CHGNet 0.3.0+D3(BJ) (machine-learned potential) gives tetragonal Sr2HfTiO6 [P4/mmm] (+3% strain along [100], no Poisson relaxation) a strain energy of 9.880 meV atom⁻¹ and a σ (uniaxial, tension positive) of 7.823 GPa.

PET-MAD-S 1.6 (machine-learned potential) predicts that orthorhombic TaTi3Si4 [Pmmm] has an atomic volume of 14.8 Å³/atom.

MACE-MPA-0 (machine-learned potential) gives TiInN2 [C2/m] (remark: without LO-TO splitting) a highest phonon wavenumber at q = 0 (without LO–TO splitting) of 491 cm-1.

PBEsol predicts that Co3NiSi8 [C2/m] (+1% uniaxial strain along [010], other dimensions held) has a computed energy gap of 0.00 eV.

In the lab, Li (bcc, Im-3m) shows a Poisson's ratio of 0.36 (polycrystal, derived from measured elastic moduli). AM05 gives Li [Fm-3m] a single-crystal elastic constant C44 of 12.71 GPa and a Poisson's ratio νH in the Hill approximation of 0.300.

rSCAN gives orthorhombic GaTa [Cmmm] an atomic volume of 16.4 Å³/atom.

PBEsol predicts that rhombohedral Ge5Si3C2 [R3m] (ε_biax = -1.5% in the (0001) plane) has a computed energy gap of 0.00 eV.

PET-MAD-S 1.6 (machine-learned potential) predicts that orthorhombic HfPtSi [Pnma] (+3.6% biaxial strain in (001), no Poisson relaxation) has a strain energy of 47.15 meV atom⁻¹ and an avg. in-plane stress (+ = tension) of 12.25 GPa.

PET-OMAD-S (machine-learned potential) predicts that Al2PSb [R3m] (-2.4% biaxial strain in the (11-20) plane) has a min. optical phonon freq. at Γ (imag. as negative) of 60.91 cm-1.

Measurements on KMnP (P4/nmm) at ambient pressure find an ordered moment of 3.96 μB (powder, for Mn, 12 K, neutron diffraction). LDA predicts that KMnP [P4/nmm] (at 8 GPa) (remark: not the ground state) has a N(E) within ~0.2 eV of EF of 0.543 states/eV per atom, a spin polarization near the Fermi level of -24.74 % and a largest local spin magnetic moment μ_spin of 1.260 μB.

In experiments on InSe (phase not stated), the band gap is 1.3 eV (300 K). LDA (VWN) predicts that monoclinic InSe [C2/m] has a computed energy gap of 0.41 eV.

Measurements on LaFeO3 (orthorhombic perovskite, Pnma) find an ordered moment of 4.6 μB (for Fe). MS2 gives rhombohedral LaFeO3 a largest local spin magnetic moment μ_spin of 3.883 μB.

PBE predicts that orthorhombic Ba2SrTi3O9 [Pmm2] has an atomic volume of 13.1 Å³/atom.

PBEsol gives hexagonal VSiC2 [P63mc] (cell parameters taken from TaSiC2) a N(E) within ~0.2 eV of EF of 0.587 states/eV per atom.

PBE gives triclinic Al5InWO12 [P1] a distance from Al to its farthest first-shell neighbor of 2.139 Å.

PBEsol gives monoclinic CoNiGeSi [P21/m] a N(E) within ~0.2 eV of EF of 0.359 states/eV per atom.